We ran r²SCAN on LiZr2N3 (space group P-3m1) and found that its calculated smallest direct band-gap energy E_g,dir is 2.76 eV. We ran HSE on Ca2P2O7·H2O (space group P21/c) and found that its calculated smallest direct band-gap energy E_g,dir is 7.16 eV. When Cs2ZnTe2 (space group Ibam) is calculated with HSE, the calculated smallest direct band-gap energy E_g,dir is 2.98 eV and the calculated band gap including spin-orbit coupling is 2.70 eV. We ran HSE on In3W4Se11 (indium tungsten selenide) (space group P-3) and found that its calculated smallest direct band-gap energy E_g,dir is 1.83 eV and its calculated band gap including spin-orbit coupling is 1.37 eV. We ran r²SCAN+rVV10 on InAl3Sb4 (space group Pmn21) and found that its calculated smallest direct band-gap energy E_g,dir is 1.14 eV. We ran HSE on In3AsSe3 (space group Cm) and found that its calculated smallest direct band-gap energy E_g,dir is 0.93 eV. We ran HSE on ZnOHCl (space group P6_3mc) and found that its calculated smallest direct band-gap energy E_g,dir is 4.46 eV. When SrB5C2N2H3 (space group Cm) is calculated with HSE, the calculated smallest direct band-gap energy E_g,dir is 3.24 eV, the calculated band gap including spin-orbit coupling is 3.06 eV, the theoretical density is 2.65 g/cm³ and the formation energy with respect to competing phases is 44 meV per atom. We ran HSE on Ba4Al6O14 (space group Cmc2_1) and found that its calculated smallest direct band-gap energy E_g,dir is 4.52 eV. We ran r²SCAN on CsIn3Ga2O8 (cesium indium gallium oxide) (space group R-3m) and found that its calculated smallest direct band-gap energy E_g,dir is 2.25 eV. We ran HSE on hexagonal GaErO3 (remark: 4f levels left out) and found that its calculated smallest direct band-gap energy E_g,dir is 4.75 eV and its calculated band gap including spin-orbit coupling is 4.69 eV. When orthorhombic GeS (space group Pnma) is calculated with HSE, the calculated smallest direct band-gap energy E_g,dir is 1.69 eV, the calculated band gap including spin-orbit coupling is 1.69 eV, the theoretical density is 3.97 g/cm³ and the formation energy with respect to competing phases is 65 meV per atom. As measured, it has a smallest direct gap of 1.6 eV (single crystal, room-temperature absorption), a band gap of 1.65 eV (orthorhombic, direct) and a density of 4.2 g/cm³ (orthorhombic, B16 type).